First-principles data

* ZnGa2SeSTe2 (space group P1): PET-MAD-S 1.6+D3(BJ) (machine-learned potential) average volume per atom 26.0 Å^3/atom
* rhombohedral Ta$_2$GaC (space group R3m, No. 160): vdW-DF2 average volume per atom 15.2 Å^3/atom
* rhombohedral CsErS$_2$ (space group R$\bar{3}$m, No. 166), -1.2% isotropic strain within the (0001) plane: PET-OMat-S (machine-learned potential) average volume per atom 28.3 Å^3/atom
* rhombohedral LaFBrI (space group R3m, No. 160): HSE06+D3 average volume per atom 29.8 Å^3/atom
* trigonal GaB$_2$N$_2$Sb (space group P3m1, No. 156): r2SCAN+rVV10 density of electronic states g(E) within roughly 0.4 eV on either side of the Fermi level 0.146 states/eV per atom
* tetragonal Ni$_2$AuIn (space group P4/mmm, No. 123): LDA+SOC density of electronic states g(E) within roughly 0.2 eV on either side of the Fermi level 0.334 states/eV per atom
* monoclinic SrTiF$_5$ (space group C2/c, No. 15): DFT (PBEsol) average volume per atom 16.3 Å^3/atom
* rhombohedral Cd$_3$Zn$_4$Te$_7$ (space group R3m, No. 160): SevenNet-l3i5 (machine-learned potential) (remark: without LO-TO splitting) maximum zone-center phonon frequency (no LO-TO splitting) 172 cm-1
* tetragonal AgLa$_2$Y (space group I$\bar{4}$m2, No. 119): mBEEF formation energy 0.01 eV/atom
* MoTaNbAl9 (space group Fmm2): MACE-MPA-0 (machine-learned potential) average volume per atom 15.2 Å^3/atom
* ZrSe2I2 (space group C2/m), -1% biaxial strain in the (001) plane: HSE06+D3(BJ) calculated bandgap energy 1.72 eV
* cubic ZnAu$_3$ (space group Pm$\bar{3}$m, No. 221): DFT-LDA lowest zone-centre optic mode frequency (negative when imaginary) 71.38 cm-1
* cubic Mn$_2$CoGe (space group F$\bar{4}$3m, No. 216), -2% isotropic strain within the (001) plane: rSCAN (remark: doubtful: the run may have ended in a false, metastable or unconverged electronic or spin state) net magnetic moment μ 2.21 Bohr magnetons per atom; vs expt.: unstrained Mn2CoGe (F-43m): saturation moment per atom = 0.7475 μB (polycrystal, 5 K, SQUID)
* PdTe (space group Cmcm): DFT (PBEsol) EPC constant λ 0.317, electronic MFP λ$_e$ (T = 300 K) 10.13 nm; vs expt.: PdTe (P63/mmc): electron–phonon coupling constant = 0.7 (polycrystal, by McMillan's formula, McMillan formula from Tc and a Debye temperature of 200 K)
* trigonal SrLaAu$_2$P$_2$ (space group P$\bar{3}$m1, No. 164), uniaxial ε_[11$\bar{2}$0] = -3.6%, ε$_⊥$ = 0: r2SCAN meta-GGA lowest zone-centre optic mode frequency (negative when imaginary) 62.90 cm-1
* rhombohedral ordered HgS$_{0.8}$Te$_{0.2}$ (space group R3m, No. 160): DFT (PBEsol) incompressibility 54 GPa
* triclinic ScBi$_2$SbS$_6$ (space group P1, No. 1), uniaxial strain ε = -2.4% along [001]: r2SCAN meta-GGA a-axis length 8.157 angstrom, lattice parameter b 8.186 angstrom, lattice constant c 7.956 angstrom, calculated density 4.918 g/cc, mean nearest-neighbour (NN) spacing 2.552 angstrom, minimum first-shell distance around S 2.464 angstrom
* Sc3Co2Ga (space group P4/mmm), -3.6% uniaxial strain along [001]: HSE06 hybrid DFT average volume per atom 17.1 Å^3/atom
* monoclinic Ra$_2$YBiO$_6$ (space group C2/m, No. 12): DFT (PBEsol) static relative permittivity 27.6
* MoSi (space group Cmcm): r2SCAN meta-GGA density of electronic states g(E) within roughly 0.2 eV on either side of the Fermi level 0.468 states/eV per atom, average electron speed at the Fermi level 3.519 10⁵ m/s, free-carrier plasma energy averaged over all directions 3.544 eV, direction-averaged ρλ 16.97 10⁻¹⁶ Ω m²
* tetragonal Nb$_4$Ru (space group I4/m, No. 87): r2SCAN meta-GGA density of electronic states g(E) within roughly 0.2 eV on either side of the Fermi level 0.637 states/eV per atom
* CaLa2O4 (space group Fd-3m): DFT (PBEsol) calculated bandgap energy 3.80 eV
* hexagonal Au$_2$B (space group P6$_3$/mmc, No. 194): r2SCAN+SOC density of electronic states g(E) within roughly 0.2 eV on either side of the Fermi level 0.330 states/eV per atom
* NaAlAsH (space group P63mc): DFT-LDA calculated direct band gap 2.262 eV
* monoclinic CsRbAlGaS$_4$ (space group C2, No. 5): vdW-DF2 formation energy -1.38 eV/atom
* hexagonal Zr$_3$AgAl$_3$Si$_2$ (space group P$\bar{6}$2m, No. 189): vdW-DF3-opt1 formation energy -0.54 eV/atom
* hexagonal Ni$_3$Ag$_3$Sn$_2$ (space group P$\bar{6}$m2, No. 187): r2SCAN meta-GGA formation energy 0.13 eV/atom
* tetragonal Mg$_2$NbZn$_3$ (space group P4/mmm, No. 123): MACE-MPA-0 (machine-learned potential) (remark: doubtful: it relaxed to a cell whose proportions differ from the given one's by over 8%) lowest zone-centre optic mode frequency (negative when imaginary) 68.00 cm-1
* BaGa2SiN4 (space group I-42m): PET-MAD-S 1.6 (machine-learned potential) lowest zone-centre optic mode frequency (negative when imaginary) 157.3 cm-1, directionally averaged lattice thermal conductivity κ$_L$ at room temperature 6.985 W m-1 K-1, in-plane (⊥ c) lattice thermal conductivity at room temperature 7.382 W m-1 K-1, κ$_L$,c(300 K) 6.192 W m-1 K-1, direction-averaged lattice contribution to the thermal conductivity at room temperature with every element isotopically pure 7.035 W m-1 K-1
* orthorhombic ZrMo$_2$C (space group Cmmm, No. 65): SG4 formation energy -0.23 eV/atom
* monoclinic CdZn$_2$Te$_3$ (space group Cc, No. 9), -1.5% isotropic strain within the (001) plane: SevenNet-l3i5+D3(BJ) (machine-learned potential) total energy per atom referenced to zero strain 3.714 meV/atom, avg. in-plane stress (+ = tension) -1.326 GPa
* Mo2WTiSi8 (space group #123): PET-OMat-S (machine-learned potential) (remark: without LO-TO splitting) maximum zone-center phonon frequency (no LO-TO splitting) 416 cm-1